Calculated properties

Crystal; Space group; System; observed; Theory; Remark; Result
monoclinic RuRhAl2; P2/m, #10; -; -; DFT (r2SCAN); -; near-Fermi-level density of states (DOS, window half-width ≈ 0.4 eV) 0.324 states/eV per atom
tetragonal Sr2RuO2S2; I4/mmm, #139; (110)-plane biaxial strain: -1.5%; -; DFT-PBEsol; -; strain along the (110) plane normal 0.561 %
rhombohedral SrTiO3; R3m, #160; (11-20)-plane biaxial strain: +1.5%; unstrained SrTiO3 (cubic perovskite): smallest direct gap 3.75 eV (Γ-Γ); r2SCANh; doubtful: the cells may differ in a second way, such as a distortion that only some of them made, so their differences needn't come from the stated change; calculated minimum direct band gap 3.966 eV
rhombohedral PbSiAs2; R3m, #160; -; -; PET-MAD-S 1.6+D3(BJ) (machine-learned potential); without LO-TO splitting; highest phonon wavenumber at q = 0 (without LO–TO splitting) 441 1/cm
rhombohedral Bi2SeTe2; R3m, #160; -; -; PBE+D3(BJ); -; atomic volume 31.6 Å³ per atom
tetragonal Ba2CaWS6; I4/m, #87; under biaxial strain of +3% in the (100) plane, other dimensions fixed; -; DFT-PBEsol; doubtful: the gap is so narrow that the bands may be inverted; electron effective mass 0.43 m₀
trigonal PtCu2; P-3m1, #164; -; -; DFT (r2SCAN); -; atomic volume 13.0 Å³ per atom
PbS; Fm-3m; on the lattice of PbSe; unstrained PbS (Fm-3m): band gap 0.4 eV (298 K); DFT-PBE; -; calculated energy gap 0.77 eV
ZnSnO2; Pm; at 8 GPa; -; DFT-PBEsol; -; atomic volume 13.7 Å³ per atom
rhombohedral Al2SbBi; R3m, #160; -; -; hybrid DFT (HSE06); -; calculated minimum direct band gap 1.078 eV
γ-VH2; -; -; -; DFT (r2SCAN); -; calculated energy gap 0.00 eV
monoclinic SrHf5; P2/m, #10; -; -; DFT-PBEsol; -; formation energy 0.35 eV/atom
inverse spinel Mg2TiO4; Imma, #74; -; -; rigid-ion Morse (force field); -; atomic volume 11.0 Å³ per atom
face-centered cubic Au; -; -; bulk modulus 173 GPa; EAM (force field); -; K_0 167 GPa
rhombohedral Sn5S2Se2Te; R-3m, #166; constrained to the Ge5S2Se2Te lattice; -; DFT-PBEsol; -; "nearest-neighbor distance averaged over all atoms 2.750 angstrom; mean Sn-site bond distance (CN = 6) 2.774 angstrom"
orthorhombic MnFe2NiB2; Fmm2, #42; -; -; PET-OMat-S (machine-learned potential); -; K_0 222 GPa
rhombohedral Rb3Au3Sb2; R-3m, #166; -; -; PBEsol+D3(BJ); -; hole eff. mass (directional harmonic avg.) 0.293 m₀
InGaNAs; P3m1; -; -; PET-MAD-S 1.6+D3(BJ) (machine-learned potential); -; lowest q = 0 optical phonon frequency ν_opt (minus sign if imaginary) 32.13 1/cm
tetragonal WSi2; I4/mmm, #139; -; volume 13.48 Å³/atom (diffraction); DFT (LDA); -; atomic volume 13.1 Å³ per atom
InAlNSb; R3m; -; -; DFT-PBE; -; near-Fermi-level density of states (DOS, window half-width ≈ 0.2 eV) 0.246 states/eV per atom
monoclinic K4NiV2O6; C2/m, #12; -; -; PBE+U; -; "a 9.301 angstrom; unit-cell edge length b 6.409 angstrom; cell parameter along the c axis 8.212 angstrom; β (conventional cell) 90.20 deg"
rhombohedral AgGaS2; R3m, #160; -; -; WC; -; E − E(I-42d) 128.5 meV atom⁻¹
Nb4Ag; I4/mmm; -; -; DFT-PBEsol; -; formation energy 0.16 eV/atom
KSrCO3F; P-6m2; -1% biaxial strain in the (0001) plane; unstrained KSrCO3F (P-6m2): volume 16.07 Å³/atom (293 K, diffraction); DFT-PBEsol; -; atomic volume 15.6 Å³ per atom
cubic Rb4GeS4; P-43m, #215; (001)-plane biaxial strain: -3%; -; DFT-PBEsol; -; "E_strain 7.354 meV atom⁻¹; average of the two in-plane principal stresses (tension taken as positive) -1.313 GPa"
NaLiTa2O6; R3; -; -; DFT (r2SCAN); doubtful: it includes the strain energy of another functional's geometry; formation energy -2.86 eV/atom
rhombohedral Li2VNbO6; R-3, #148; -; -; PET-OMAD-S (machine-learned potential); without LO-TO splitting; highest phonon wavenumber at q = 0 (without LO–TO splitting) 855 1/cm
orthorhombic V3CrO8; Cmmm, #65; (001)-plane biaxial strain: +1%; -; DFT-PBEsol; -; calculated energy gap 0.00 eV
tetragonal LiH2N; -; +1.5% shear, axes [001] and [110]; -; DFT (LDA); -; calculated energy gap 3.14 eV
hexagonal TaCr5N6; P-6m2, #187; -; -; PET-OMat-S (machine-learned potential); -; atomic volume 8.6 Å³ per atom
MgCdSe2; Amm2; -; -; DFT-PBE; -; calculated energy gap 1.42 eV
monoclinic AsNbS4; Cm, #8; -; -; PET-OMat-S (machine-learned potential); doubtful: it includes the strain energy of another functional's geometry; formation energy -0.35 eV/atom